Computed values

r2SCAN meta-GGA run on CuSiNS in P63mc finished: atomic volume = 19.5 Å³ per atom
DFT (PBEsol) run on TiSi3O8 in Cmmm finished: atomic volume = 8.5 Å³ per atom
DFT (PBEsol) run on TaN in I41md, +0.8% biaxial strain in the (001) plane finished: atomic volume = 10.8 Å³ per atom [expt.: unstrained TaN (P6/mmm): volume 11.28 Å³/atom (diffraction)]
PET-MAD-S 1.6 (machine-learned potential) run on Ga4BP5 in I-4m2 finished: atomic volume = 18.3 Å³ per atom
WC run on LaGa3Al in I4mm finished: atomic volume = 20.5 Å³ per atom
r2SCAN meta-GGA run on EuLaZn3In in P3m1 finished: atomic volume = 24.5 Å³ per atom
DFT (PBEsol) run on ZrTa5C6 in P-3m1 finished: atomic volume = 11.2 Å³ per atom
r²SCAN+rVV10 run on InGaS2Se in Cmc21 finished: atomic volume = 23.3 Å³ per atom